Computed values

At the PBEsol level, rhombohedral GeSi₂Sn (space group No. 160) (under uniaxial strain of +1% in the [0001] direction) shows a calculated Eg of 0.00 eV. At the PBEsol level, Pd3NiGe4 (space group Pm) shows a calculated Eg of 0.00 eV. At the HSE06@PBE level, monoclinic CdHgTe₄Zn₂ (space group No. 8) (under uniaxial strain of +3% in the [010] direction) shows a calculated Eg of 0.97 eV. At the LDA level, HfSSe (space group P-3m1) (remark: doubtful: the gap is so narrow that the bands may be crossed or inverted) shows a calculated Eg of 0.09 eV. At the r2SCAN level, cubic Cu₂LiLu (space group No. 225) shows a calculated Eg of 0.00 eV. According to PBEsol, TiWRu3Ni3 (space group Pmm2) (+3% biaxial strain in the (100) plane) has a calculated Eg of 0.00 eV. According to HSE06@PBE, monoclinic AsB₂Sb (space group No. 6) has a calculated Eg of 1.28 eV. According to RPBE, rhombohedral Br₆CaPd (space group No. 148) has a calculated Eg of 0.58 eV. At the HSE06 level, RbBiO2 (space group R-3m) shows a calculated Eg of 1.70 eV. At the HSE06@PBE level, an atomically thin sheet of MgO₂Sn shows a calculated Eg of 2.99 eV. According to PBE, SnSi2 (space group P-3m1) (on the lattice of GeSi2) has a calculated Eg of 0.00 eV. According to GW (G₀W₀@LDA), h-boron nitride (space group No. 194) (under 6 GPa) has a calculated Eg of 4.17 eV. Experimentally, BN (hexagonal layered, P63/mmc) at ambient pressure has a band gap of 6.08 eV (two-photon excitation spectroscopy). At the PBEsol level, monoclinic GeO₄Si (space group No. 14) (under uniaxial strain of +1% in the [100] direction) shows a calculated Eg of 2.70 eV. According to PBEsol, B-vanadium pentoxide has a calculated Eg of 1.30 eV. When V2O5 (orthorhombic Pmmn) is measured, the optical gap is 2.08 eV (powder, 300 K, UV-vis diffuse reflectance). At the PBE level, hexagonal CCdFKO₃ (space group No. 187) shows a calculated Eg of 1.74 eV. Experiment gives CCdFKO3 (P-6m2) an optical gap of 5.11 eV (powder, diffuse reflectance). According to GW (G₀W₀@PBEsol), cubic KLiO (space group No. 216) has a calculated Eg of 3.85 eV. According to LDA, monoclinic O₈Ti₃Zr (space group No. 12) has a calculated Eg of 1.91 eV. According to HSE06@PBE, Mg3Cd3Zn2S8 (space group C2/m) (at 6 GPa) has a calculated Eg of 1.74 eV. According to PBEsol, monoclinic C₄PbSi₃ (space group No. 8) (at the lattice parameters of SnSi₃C₄) has a calculated Eg of 1.56 eV. According to r²SCAN+D4, WZ indium phosphide (under uniaxial strain of -1% in the [0001] direction) has a calculated Eg of 1.23 eV. In experiments on InP (P63mc), the band gap is 1.42 eV (nanostructure, 300 K, photoluminescence). At the revPBE level, hexagonal tungsten triselenide (WSe₃) (space group No. 191) shows a calculated Eg of 0.00 eV. According to HSE06@PBE, trigonal AlGa₃N₄ (space group No. 156) has a calculated Eg of 3.84 eV. In experiments on AlGa3N4 (alloy, P63mc), the band gap is 3.95 eV (film, 106 nm, 300 K, spectroscopic ellipsometry). At the PBE+D3(BJ) level, tetragonal copper(I) iodide (under uniaxial strain of +1% in the [110] direction) shows a calculated Eg of 1.48 eV. Experiment gives unstrained CuI (sphalerite, F-43m) a band gap of 2.95 eV (298 K, direct). At the HSE03 level, a sheet of B2PN (+3% biaxial strain in its plane) shows a calculated Eg of 2.60 eV.